First-principles data

r2SCAN predicts that BaTaS3 in P6_3/mmc, hexagonal has a bulk modulus B of 54 GPa.
r2SCAN predicts that Hf3C2O in Immm, orthorhombic has a density of 12.98 g/cc, a cohesive energy Ec of 7.86 eV atom⁻¹ and a density of states at the Fermi level of 0.24 per eV per atom.
AMSET without the carriers' screening of phonons (r2SCAN's bands fitted to HSE06's, with spin-orbit coupling) predicts that orthorhombic zinc tin nitride in Pna2_1, orthorhombic has a POP share of the total hole scattering rate at 600 K (pure crystal) of 90 %, a p-type power factor anisotropy at 600 K (AMSET, best-axis peak over worst-axis value at the same doping) of 1.2, a maximum p-type power factor along the best axis at 600 K from AMSET of 19.5 μW/(cm K²), a σ (p = 10¹⁹ cm⁻³, 600 K, AMSET) of 14 S/cm and a hole mobility at p = 10¹⁹ cm⁻³ and 600 K (AMSET) of 9 cm²/Vs.
r2SCAN+rVV10 gives InSbS2 in R-3m, rhombohedral a bulk modulus B of 67 GPa.
a fit to the RPA's screening (on r2SCAN's bands) predicts that NaPb2BiO6 in R3, rhombohedral has an inverse range of the dielectric screening of 1.28 Å⁻¹.
phonons alone in r2SCAN, at 300 K predicts that Mg3Ag in P6_3/mmc, hexagonal has an electron mean free path λ at room temperature (r2SCAN, with any SOC correction) of 26.0 nm and a r2SCAN electron-phonon resistivity at room temperature, SOC-corrected where applicable of 4.52 μΩ-cm.
r2SCAN gives Y2ZrO5 in Pnma, orthorhombic a bulk modulus B of 159 GPa.
r2SCAN gives Nd2Pd2Ag in P4/mbm, tetragonal a bulk modulus B of 81 GPa.
r2SCAN+rVV10 with the gap of HSE06, with independent particles predicts that Ag2HgCl5 in C2/c, monoclinic has a 248 nm k value of the film of 0.26 and a film RI at 248 nm of 2.13.
strained cells' levels (r2SCAN, without spin-orbit coupling) gives Be5Te3Se2 in C2, monoclinic (temperature: 600, bands: hse06, carriers: holes, doping: 19) a deformation potential constant for holes of 1.9 eV.
BSE on r2SCAN gives NaZn(SO4)F in C2/c, monoclinic a linear dichroism at the F 1s absorption edge of 3.71 Mb and a Bethe-Salpeter exciton binding energy Eb of the first F 1s absorption peak of 0.9 eV.
r2SCAN gives a (213)-oriented surface of sodium erbium fluoride (NaErF4) in I4_1/amd, tetragonal a surface formation energy of 0.55 J m-2.
r2SCAN predicts that TmPtGe2 in Immm, orthorhombic has an E_form of -0.90 eV atom⁻¹.
a fit to the RPA's screening (on r2SCAN's bands) gives defect chalcopyrite mercury gallium selenide in I-4, tetragonal an inverse range of the dielectric screening of 1.19 Å⁻¹.
r2SCAN gives MgHgO2 in R-3m, rhombohedral a calculated minimum vertical gap between the valence and conduction bands of 2.86 eV.
r2SCAN+U gives olivine-type lithium nickel phosphate a bulk modulus B of 111 GPa. In experiments on it, the bulk modulus is 94 GPa (powder, synchrotron XRD in a diamond anvil cell to 39.7 GPa).
r2SCAN predicts that a (33-1)-oriented surface of Al2TeS2 in Cc, monoclinic has a surface formation energy of 0.35 J m-2.
r2SCAN+rVV10 predicts that Co8Pt3 in C2/m, monoclinic has a density of 13.21 g/cc, an energy above the lowest-energy combination of other phases of 55 meV/atom, a cohesive energy Ec of 5.36 eV atom⁻¹ and a density of states at the Fermi level of 0.80 per eV per atom.
HSEsol predicts that orthorhombic distrontium silicide has a net magnetic moment μ of 0.00 μB/atom.
r2SCAN predicts that Ca2LaSi4 in Immm, orthorhombic has a density of 3.47 g/cc, an energy above the lowest-energy combination of other phases of 3 meV/atom, a cohesive energy Ec of 4.47 eV atom⁻¹ and a density of states at the Fermi level of 0.41 per eV per atom.
r2SCAN+rVV10 predicts that a (001)-oriented surface of kyanite (Al2SiO5) in P-1, triclinic has a surface formation energy of 1.43 J m-2.
r2SCAN+rVV10 gives Bi4SnTe7 in P-3m1 a phononic thermal conductivity κph parallel to the crystallographic a axis at room temperature from the BTE at the r2SCAN level of 1.66 W/(m K), a b-axis lattice thermal conductivity at room temperature from the Boltzmann transport equation with r2SCAN of 1.66 W/(m K), a c-axis phonon thermal conductivity κph at room temperature (Boltzmann transport equation, r²SCAN meta-GGA) of 0.57 W/(m K), a phonon MFP at 50% of cumulative κL at room temperature from the Boltzmann transport equation with r2SCAN of 22.2 nm, a κL (avg., isotopically pure, 300 K, r2SCAN-BTE) of 1.30 W/(m K) and a fractional four-phonon contribution to the inverse lifetime of heat-carrying phonons at room temperature from Boltzmann transport theory at the r2SCAN level of 8.3 %.
r2SCAN gives Ba3(AsO4)2 in R-3m a LTC in the direction of easiest heat flow at room temperature from the phonon Boltzmann equation at the r2SCAN level of 1.64 W/(m K).
HSE06 predicts that MgInBr3 in P63/mmc has a calculated minimum vertical gap between the valence and conduction bands of 4.23 eV.
r2SCAN+rVV10 gives SnIrTe in P2_1/c, monoclinic a density of 10.79 g/cc, an energy above the lowest-energy combination of other phases of -8 meV/atom and a cohesive energy Ec of 4.93 eV atom⁻¹.
HSE06, on the structure from r2SCAN+U+rVV10 gives MgMo2O4 in Fd-3m, cubic a high-frequency dielectric constant ε∞ of 4.97.
r2SCAN+DMFT at 600 K with a fixed double counting, paramagnetic, with an assumed rate for phonons gives Cu2MnAl Heusler alloy in Fm-3m an electrical resistivity at 600 K from dynamical mean-field theory of 148 μΩ-cm and a thermopower at 600 K from DMFT of 14.5 μV K⁻¹.
HSE06 predicts that ZrTiInN in P-3m1, trigonal (remark: without scattering by electrons; metallic, and in good metals electrons carry most of the heat; the lattice part leaves out scattering by electrons, so may be too high) has a lattice thermal conductivity along the a axis at room temperature from the Boltzmann transport equation with HSE06 of 19.69 W/(m K), a lattice thermal conductivity along the b axis at room temperature from the Boltzmann transport equation with HSE06 of 19.69 W/(m K), a κL,c (300 K, BTE, HSE06) of 6.74 W/(m K), a κL,avg (300 K, isotopically pure, BTE, HSE06) of 16.59 W/(m K) and a highest principal lattice thermal conductivity at room temperature from the Peierls–Boltzmann equation with the HSE06 hybrid functional of 19.69 W/(m K).
r2SCAN+rVV10 gives Sr2CdP2 in Cmc2_1, orthorhombic a bulk modulus B of 50 GPa.
G₀W₀@r2SCAN predicts that Zn2SnSiP4 in I-4, tetragonal has a G₀W₀ conduction-band complexity factor of 0.9, a G₀W₀ conduction-band effective mass in the light-mass direction of 0.42 m_e, a G0W0 electron effective mass along the heaviest direction of 0.67 m_e, an assured n-type complexity factor calculated with G0W0 of 0.9 and an assured G0W0 electron DOS effective mass of 0.53 m_e.
Boltzmann equation in r2SCAN predicts that 10H-zinc sulphide has a Wigner coherence term as a fraction of the total lattice thermal conductivity at room temperature (r2SCAN, Boltzmann transport) of 1.59 %, a κL,max/κL,min at room temperature (r2SCAN, BTE) of 1.32, a minimum principal component of κph(300 K) from the BTE at the r²SCAN level of 22.91 W/(m K), an average frequency-normalised phonon linewidth at room temperature (Boltzmann transport, r2SCAN) of 1.79 %, an isotropic average of the lattice thermal conductivity tensor at room temperature (Boltzmann transport, r2SCAN meta-GGA) of 27.76 W/(m K) and a r2SCAN orientationally averaged lattice thermal conductivity κ_lat for 20 nm grains at room temperature of 3.88 W/(m K). Experimentally, ZnS (zincblende, F-43m) has a thermal conductivity of 26.4 W/(m K) (273 K, mineral).
HSE06, on the structure from r2SCAN predicts that RuSi2 in Cmce, orthorhombic has a high-frequency dielectric constant (HSE06) of 16.32.